Within r²SCAN+rVV10, YSi3O [P-3m1, No. 164] is found to have a shear modulus of 64.7 GPa and a Young's modulus of 160 GPa.
Within r2SCAN, ScAlCTe [P41, No. 76] is found to have a formation energy of -0.51 eV/atom.
YZrNbB6 [R3m, No. 160] was studied in r2SCAN, where its resistivity at 300 K of a square wire 8 nm wide in r2SCAN equals 43.3 μΩ cm.
Within anisotropic Eliashberg theory in r²SCAN, Y3ON [C2/m] (spin-orbit: if heavy) is found to have a superconducting temperature by anisotropic Eliashberg theory in r2SCAN, with any correction for spin-orbit coupling of 0.4 K.
Within r²SCAN+rVV10, harmonic, fluorite-type CuAl2 is found to have a lowest optical phonon at Γ (negative if imaginary) by r2SCAN of 272 cm⁻¹, a highest phonon at Γ without the LO shift by r2SCAN of 295 cm⁻¹, a lowest phonon among the waves that double the cell (negative if imaginary) by r2SCAN of 114 cm⁻¹, a most imaginary phonon (negative, or 0 if there is none) by r2SCAN of 0 cm⁻¹, a top of the phonon spectrum by r2SCAN of 337 cm⁻¹ and a mean phonon frequency by r2SCAN of 235 cm⁻¹.
LaGaN2 [I-42d, No. 122] was studied in TASK, where its calculated excess of the least direct gap over the band gap in TASK equals 0.21 eV.
Within Boltzmann equation in r²SCAN, B3 ZnO (temperature: 300) is found to have a mean lattice thermal conductivity in r2SCAN at 300 K of 53.2 W/(m K), a lattice thermal conductivity in its worst direction at 300 K by the Boltzmann equation in r2SCAN of 53.15 W/(m K), a ratio of the best direction's lattice thermal conductivity to the worst's at 300 K by the Boltzmann equation in r2SCAN of 1.00, a mean width of the phonons, as a share of their frequency, at 300 K by the Boltzmann equation in r2SCAN of 0.72 % and a share of the lattice thermal conductivity that is tunnelling between modes at 300 K by the Boltzmann equation in r2SCAN of 0.50 %. Measurements on ZnO (P63mc) find a thermal conductivity of 60 W/(m K) (300 K).
chalcopyrite ZnGeAs2 was studied in DD-RSH-CAM with spin-orbit coupling, where its calculated band gap equals 1.08 eV. As measured, it has a band gap of 1.16 eV (thermal gap, extrapolated to 0 K, conductivity).